{"compound": "rock-salt NbC", "space_group": "Fm-3m", "method": "RPBE", "calculated band-gap energy [eV]": 0.00, "experiment": "band gap = 0 eV (a metal, no gap)"}